r2SCAN+U run on CoAuF6 [I4/m] finished: magnetization M = 0.0 μB per atom
DFT-r2SCAN run on hexagonal cesium copper trichloride [P6_122] finished: magnetization M = 0.0 μB per atom
r2SCAN+U run on Rb2CrCl5 [P4/mmm] finished: E_f = -1.9 eV/atom
DFT-r2SCAN run on SrMn4Bi5 [P-6m2] (remark: the magnetic order is undecided) finished: maximum on-site magnetic moment = 4.15 μ_B, spontaneous magnetization = 0.66 T, magnitude of the spin polarisation of the Fermi-level density of states = 57 %, ferromagnetic stabilization energy relative to the lowest competing magnetic order = 4 meV per magnetic atom
DFT-PBE run on thorium oxyselenide [P4/nmm] finished: theoretical density = 9.37 g cm⁻³, formation energy ΔE_cp relative to the most competing phases = -99 meV/atom, cohesive energy per atom = 6.92 eV/atom [experiment: density 9.61 g/cm³ (PbFCl type, directly measured density)]
DFT-r2SCAN run on BAsO3 [Pbcm] finished: atomic volume = 13 Å³ per atom
DFT-HSE06 run on LiAl2NbO6 [R3] finished: calculated E_gap = 5.3 eV
r2SCAN+U run on KCr3O6 [C2/m] finished: E_f = -2.2 eV/atom
DFT-r2SCAN run on zinc-blende germanium carbide finished: atomic volume = 12 Å³ per atom
DFT-PBE run on CaBeF4 [Cmcm] finished: E_f = -3.6 eV/atom
r2SCAN+D4 run on Pt2COCl4 [P-1] finished: E_f = -0.6 eV/atom
DFT-PBE run on TlAg3Te2 [Pmmn] finished: magnetization M = 0.0 μB per atom
DFT-r2SCAN run on LuZnGa [P63mc] finished: atomic volume = 19 Å³ per atom
r2SCAN+rVV10 run on HgSi2O4 [P6/mmm] finished: atomic volume = 15 Å³ per atom
r2SCAN+rVV10 run on chlorargyrite (silver chloride) finished: theoretical density = 5.72 g cm⁻³, formation energy ΔE_cp relative to the most competing phases = -63 meV/atom, cohesive energy per atom = 2.91 eV/atom [experiment: density 5.56 g/cm³ (face centered cubic), cohesive energy 533.3 kJ/mol, or 2.7636 eV per atom (enthalpy of atomisation at 298.15 K)]
DFT-PBE run on YCo4B3C [P2_1/m] finished: atomic volume = 10 Å³ per atom
HSEsol run on Ag2TeSeS2 [Cc] finished: calculated minimum vertical gap between the valence and conduction bands = 1.82 eV, calculated SOC-corrected band gap = 1.77 eV, theoretical density = 5.73 g cm⁻³, formation energy ΔE_cp relative to the most competing phases = 3 meV/atom
r2SCAN+rVV10 run on cobalt hydroxide fluoride [Pmn2_1] finished: calculated minimum vertical gap between the valence and conduction bands = 1.56 eV
DFT-r2SCAN run on Cs2As4O7 [C2] finished: theoretical density = 4.08 g cm⁻³, formation energy ΔE_cp relative to the most competing phases = 30 meV/atom
DFT-PBE run on Fe3GeH [Pm-3m] finished: magnetization M = 1.1 μB per atom
DFT-r2SCAN run on NaAu3Si [R-3m] finished: calculated E_gap = 0.0 eV
DFT-r2SCAN run on Zr7Zn2Te2 [C2/m] finished: theoretical density = 7.24 g cm⁻³, formation energy ΔE_cp relative to the most competing phases = 17 meV/atom, cohesive energy per atom = 4.81 eV/atom, total DOS at the Fermi energy = 0.78 per eV per atom
DFT-r2SCAN run on Cu6CdO8 [Fm-3m] finished: E_f = -0.8 eV/atom
r2SCAN+rVV10 run on AgHgOBr [P21/c] finished: magnetization M = 0.0 μB per atom
DFT-PBE run on V3P3N8 [R-3m], ISPIN = 1 finished: E_f = -0.4 eV/atom
r2SCAN+U run on Ni2F5 [C2/c] finished: E_f = -2.0 eV/atom
DFT-r2SCAN run on Sr3In2As4 [Pnnm] finished: theoretical density = 5.03 g cm⁻³, formation energy ΔE_cp relative to the most competing phases = -17 meV/atom, cohesive energy per atom = 3.47 eV/atom
r2SCAN+rVV10 run on NaCaFe4P4 [P4/mmm] finished: maximum on-site magnetic moment = 1.51 μ_B, spontaneous magnetization = 0.00 T, magnitude of the spin polarisation of the Fermi-level density of states = 0.0 %, ferromagnetic stabilization energy relative to the lowest competing magnetic order = -41 meV per magnetic atom
DFT-r2SCAN run on Li5Mn6N6 [Pmm2] finished: maximum on-site magnetic moment = 3.17 μ_B, spontaneous magnetization = 0.00 T, magnitude of the spin polarisation of the Fermi-level density of states = 0.0 %
r2SCAN+rVV10 run on Mg2IrH5 [Cmcm], gap: HSE06, wavelength: 589, thickness: 500 finished: calculated Kane energy at the minimum direct band gap = 0.00 eV
DFT-PBE run on cesium hexafluoroantimonate [R-3] finished: atomic volume = 21 Å³ per atom [experiment: volume 18.62 Å³/atom (diffraction)]
r2SCAN+U+rVV10 run on Ba4FeCrO4(CO3)2 [P1] finished: E_f = -2.4 eV/atom